PbNi2O3 in Cmmm, at 2 GPa
functional: LDA
total magnetic moment per atom: 0.08 μB per atom

Co$_{3}$Ni$_{3}$Sb$_{2}$ in P4mm, +0.5% uniaxial deformation along [100]
functional: GGA-PBEsol
total magnetic moment per atom: 0.14 μB per atom

Fe$_{3}$Ni$_{2}$ in Fmmm, +1% isotropic strain within the (001) plane
functional: LDA (VWN)
total magnetic moment per atom: 1.59 μB per atom
experimental value: unstrained Fe0.6Ni0.4 (alloy, Fm-3m): saturation moment per atom = 1.8 μB (experimental value quoted from Swartzendruber et al.)

gadolinium scandate (GdScO$_{3}$) in P3m1
functional: LAK
total magnetic moment per atom: 1.40 μB per atom

Fe$_{3}$Pt$_{2}$Pd$_{3}$ in P$\bar{4}$m2
functional: GGA-PBEsol
total magnetic moment per atom: 1.34 μB per atom

fcc chromium dihydride
functional: GGA-PBE
remark: not the ground state; doubtful
total magnetic moment per atom: 0.30 μB per atom

potassium chromite (KCrO$_{2}$) in C2/m
functional: RPBE
total magnetic moment per atom: 0.00 μB per atom

NiP$_{2}$GeSe$_{6}$ in C2
functional: vdW-DF-C09
total magnetic moment per atom: 0.19 μB per atom

FeCo in Imma
functional: GGA-PBE
total magnetic moment per atom: 2.20 μB per atom
experimental value: Fe0.5Co0.5 (Pm-3m): saturation moment per atom = 2.42 μB (magnetization)

Sr$_{2}$CdReO$_{6}$ in Fm$\bar{3}$m
functional: GGA-PBE
total magnetic moment per atom: 0.10 μB per atom

La$_{2}$NiMnS$_{6}$ in Fm$\bar{3}$m, P = 7.5 GPa
functional: PW91
total magnetic moment per atom: 0.34 μB per atom

cubic V$_{4}$GaS$_{8}$
functional: GGA-PBE
total magnetic moment per atom: 0.38 μB per atom
experimental value: saturation moment per atom = 0.062 μB

Fe$_{2}$CoNi in Pmmm, +0.5% uniaxial deformation along [010]
functional: WC
total magnetic moment per atom: 1.84 μB per atom

Fe$_{3}$Co$_{2}$Ni in Cmmm, biaxially strained by +1.5% in the (010) plane, cell otherwise fixed
functional: GGA-PBE
total magnetic moment per atom: 2.08 μB per atom

Na$_{2}$LiNiO$_{3}$ in P4$_{2}$/mnm
functional: PBE+U
total magnetic moment per atom: 0.00 μB per atom

Sr$_{2}$RuPbO$_{6}$ in P4/mmm
functional: r²SCAN
remark: doubtful
total magnetic moment per atom: 0.28 μB per atom

Nd$_{2}$CuS$_{4}$ in I4/mmm
functional: GGA-PBEsol
total magnetic moment per atom: 0.85 μB per atom

CoRuCu in P3m1
functional: SCAN
total magnetic moment per atom: 0.69 μB per atom

InVSi2S2 in P4mm
functional: revTPSS
total magnetic moment per atom: 0.13 μB per atom

Mn$_{2}$FeNi$_{3}$ in Pmmm, strained +4.5% in shear between [010] and [100]
functional: RPBE
total magnetic moment per atom: 1.95 μB per atom

MnAu2 in I4/mmm, at 5 GPa
functional: AM05
total magnetic moment per atom: 1.33 μB per atom
experimental value: MnAu2 (tetragonal, I4/mmm) at ambient pressure: saturation moment per atom = 1.13 μB (in a saturating field, field-induced ferromagnetic state, fields up to 300 kOe, pulsed-field magnetization)

TiVO$_{4}$ in I$\bar{4}$m2, +0.75% isotropic strain within the (110) plane
functional: GGA-PBEsol
total magnetic moment per atom: 0.16 μB per atom

CoB2O4F in P32
functional: r²SCAN
total magnetic moment per atom: 0.25 μB per atom

MnCoNi$_{4}$Al$_{4}$ in P4mm, biaxially strained by +3% in the (001) plane, cell otherwise fixed
functional: LDA
total magnetic moment per atom: 0.45 μB per atom

NiHf2O5 in Cmcm
functional: r²SCAN
total magnetic moment per atom: 0.00 μB per atom

CoNiZn$_{2}$O$_{4}$ in C2/m
functional: r²SCAN
total magnetic moment per atom: 0.00 μB per atom

Li$_{2}$NiMn$_{3}$O$_{8}$ in R$\bar{3}$m
functional: HSE
remark: not the ground state
total magnetic moment per atom: 0.79 μB per atom
experimental value: LiNi0.5Mn1.5O4 (alloy, spinel): saturation moment per atom = 0.469 μB (4.2 K)

ZrTi$_{2}$VS$_{8}$ in P2/m
functional: LDA
total magnetic moment per atom: 0.05 μB per atom

Bi$_{2}$MnFeO$_{6}$ in R3
functional: GGA-PBEsol
total magnetic moment per atom: 0.70 μB per atom

MnPS3 in C2/m, +1% biaxial strain in the (001) plane
functional: LDA
total magnetic moment per atom: 0.00 μB per atom

Sr$_{2}$MnCoO$_{6}$ in P4/mmm, strained +5.4% in shear between [100] and [001]
functional: GGA-PBE
total magnetic moment per atom: 0.55 μB per atom

Mn6RuPtN2 in P4/mmm, -0.75% biaxial strain in the (001) plane
functional: GGA-PBE
remark: doubtful
total magnetic moment per atom: 1.07 μB per atom